Calculated properties

Crystal  Space group  System  Theory  Remark  Result  measured
Si2GeO6  C222  +3% biaxial strain in the (100) plane, other dimensions held  PBE0@PBE  -  theoretical band gap 6.63 eV  -
1T-VTe2  P-3m1  -  SevenNet-0 (machine-learned potential)  -  formation energy -0.35 eV per atom  -
CuGeO2  P4/nmm  -  SevenNet-l3i5 (machine-learned potential)  -  volume 14.7 Å³ per atom  -
MnFePtCo  P4mm  -4.5% uniaxial strain along [001]  PBEsol  -  volume 12.6 Å³ per atom  -
Ce4AuCdCu2  Pmmm  -  PET-OMat-S (machine-learned potential)  -  lowest optical phonon at the zone centre (negative if imaginary) 28.69 cm⁻¹  -
cristobalite-type BPO4  -  +0.75% biaxial strain in the (001) plane  PBEsol  -  volume 10.8 Å³ per atom  unstrained BPO4 (I-4): volume 10.38 Å³/atom (diffraction)
ordered TiSi0.5Ge0.5  Pmmm  at 10 GPa  r2SCAN  doubtful  density of states at the Fermi level 0.463 states/eV per atom  -
Sr2TiRuO6  I4/m  -  PBEsol  -  density of states within about 0.2 eV of the Fermi level 0.274 states/eV per atom; spin polarisation near the Fermi level -63.67 %; largest spin moment on one atom 1.016 μB  -
Co2PtNi2  R3m  -  EAM (force field)  without LO-TO splitting  highest zone-center phonon frequency 301 cm⁻¹  -
In2BAs3  P3m1  -  SevenNet-0 (machine-learned potential)  -  elastic constant C44 13.03 GPa; Poisson's ratio (Hill average) 0.372; Vickers hardness (empirical estimate) 2.376 GPa; longitudinal speed of sound in a polycrystal 3.776 km/s; transverse speed of sound in a polycrystal 1.703 km/s; elastic Debye temperature 199.0 K  -
TiMo2Co2Si3  Cmcm  at 2 GPa  PBE  -  longest distance from Mo to its first shell of neighbours 3.151 Å; change in volume -0.923 %  -
Fe5Co3  Cmmm  -  SevenNet-0 (machine-learned potential)  -  formation energy -0.10 eV per atom  -
Heusler MnCo2Ge  -  -  SevenNet-0 (machine-learned potential)  -  lowest optical phonon at the zone centre (negative if imaginary) 86.60 cm⁻¹  -
Ta2Cr3NbC6  Pmmm  -0.75% uniaxial strain along [010]  PBEsol  -  lattice constant a 3.061 Å; lattice constant b 4.257 Å; lattice constant c 9.181 Å; density 9.478 g/cm³; mean distance to the nearest neighbour 2.128 Å; shortest distance from Nb to its first shell of neighbours 2.128 Å  -
CdBe3SSe3  R3m  -  GW (G0W0@PBE)  -  theoretical smallest direct gap 3.596 eV  -
ordered Sb2Se1.5Te1.5  -  freestanding sheet  r2SCAN  doubtful  ionization potential 5.09 eV  -
Ta2Cr3Si  P63/mmc  -  PBE  -  formation energy -0.38 eV per atom  -
GaAl2P2N  Imm2  -  HSE06@PBE  -  theoretical smallest direct gap 1.640 eV  -
Ge3Si2C  P3m1  -  PET-OMat-S (machine-learned potential)  -  bulk modulus 82 GPa  -
Pb4Mg4S7Se  Cm  -  CHGNet 0.3.0 (machine-learned potential)  doubtful: it relaxed to a cell whose proportions differ from the given one's by over 8%  volume 27.9 Å³ per atom  -
NbWO4  I-4m2  +0.8% biaxial strain in the (001) plane  r2SCAN  -  density of states within about 0.2 eV of the Fermi level 0.238 states/eV per atom; energy relative to the unstrained cell 3.450 meV/atom; mean in-plane stress, positive in tension 6.324 GPa  -
NiTe  R-3m  -  PBE  -  density of states within about 0.2 eV of the Fermi level 0.578 states/eV per atom; mean Fermi velocity 5.811 10⁵ m/s  -
LiRu2Tl  I4/mmm  -  PBE  -  density 10.84 g/cm³; mean distance to the nearest neighbour 2.694 Å; lattice constant a 3.810 Å; lattice constant c 8.731 Å; mean distance from the Ru site to its 12 nearest neighbours 2.829 Å  -
GdFe4Zn4Al4  I4/mmm  -  PBE+U  -  largest spin moment on one atom 6.970 μB  -
Mg4PCl5  P-62m  -  PET-OMAD-S (machine-learned potential)  -  formation energy -1.48 eV per atom  -
KMnO2  I-42d  -  LDA  doubtful: it includes the strain energy of another functional's geometry  formation energy -1.83 eV per atom  -
Zr8CN7  C2/m  +2.4% uniaxial strain along [100]  optB88-vdW  -  density of states within about 0.4 eV of the Fermi level 0.309 states/eV per atom  -
YScN2  P4/mmm  +1% uniaxial strain along [110]  SevenNet-0 (machine-learned potential)  -  energy relative to the unstrained cell 1.009 meV/atom; uniaxial stress, positive in tension 2.403 GPa  -
CoNiCuSn  P2_1/m  +1.5% uniaxial strain along [001], other dimensions held  PBE  -  net magnetic moment 0.33 μB per atom  -
In3GaN2As2  R3m  -  SevenNet-l3i5 (machine-learned potential)  -  volume 20.6 Å³ per atom  -
ordered SnS1.25Se0.75  Cm  at 4 GPa  MACE-MPA-0+D3(BJ) (machine-learned potential)  -  volume 21.5 Å³ per atom  -
K3Bi  P6_3/mmc  -  PBE  -  theoretical smallest direct gap 0.240 eV  -